Computed values

LDA run on MgAl2SnO6 [R3, no. 146], +1.5% (0001) biaxial strain finished: E_strain = 6.220 meV atom⁻¹, average in-plane stress (tensile positive) = 6.845 GPa
r²SCAN run on ZnAlBiS [R3m, no. 160] finished: volume per atom = 25.9 Å3/atom
vdW-DF-cx run on BiTeF [P3m1, no. 156] finished: K_0 = 39 GPa
PET-OMAD-S (machine-learned potential) run on MoSi2-type FeAl2 [I4/mmm, no. 139] finished: arithmetic mean of the Voigt and Reuss shear moduli = 94.24 GPa, VRH Young's modulus = 233.1 GPa, C11 = 227.2 GPa, C12 = 122.6 GPa, C13 = 106.2 GPa, C33 = 206.4 GPa
r²SCAN run on Li2O [Pnma], +1.2% biaxial strain in the (001) plane finished: volume per atom = 7.7 Å3/atom; vs experiment: unstrained Li2O (Fm-3m): volume 8.23 Å³/atom (diffraction)
r²SCAN run on Ag2PbSeTe2 [Cmc2_1, no. 36] finished: calculated energy band gap = 0.00 eV
PET-OMat-S (machine-learned potential) run on Ag3NbS2TeSe [Cm, no. 8] finished: volume per atom = 29.6 Å3/atom
PET-OMat-S (machine-learned potential) run on CdIn4Sb4S [R3m] finished: formation energy per atom = -0.19 eV atom⁻¹
r²SCAN run on 2H-barium nickelate [P6_3/mmc, no. 194] (remark: without LO-TO splitting) finished: highest optical phonon frequency at Γ = 648 1/cm
OFR2 run on Pb3Ge2S3Se2 [R3m, no. 160] finished: formation energy per atom = -0.45 eV atom⁻¹
GGA-PBEsol run on Ti6Nb3NiPd2 [Cmmm, no. 65] (remark: doubtful: it relaxed to a cell whose proportions differ from the given one's by over 8%) finished: volume per atom = 15.6 Å3/atom
rev-vdW-DF2 run on InLuZn [P-62m] (remark: doubtful) finished: near-Fermi-level density of states (DOS, window half-width ≈ 0.2 eV) = 0.409 states/eV per atom
r²SCAN run on c-zirconia finished: volumetric mass density = 6.209 g/cc, mean NN distance = 2.204 Å, length of lattice vector a = 5.089 Å, avg. NN distance at the Zr site (8 neighbors) = 2.204 Å; vs experiment: density 5.9 g/cm³ (cubic, stabilised with CaO), a = 5.065 Å (cubic)
GGA-PBEsol run on Ba3Zr2PbO9 [P-3m1], -2.25% biaxial strain in the (0001) plane finished: volume per atom = 14.5 Å3/atom
PET-MAD-S 1.6 (machine-learned potential) run on CaAlIn5 [P4/mmm] finished: volume per atom = 25.5 Å3/atom
r²SCAN-L run on Ag5Sn [R32, no. 155] finished: volume per atom = 18.7 Å3/atom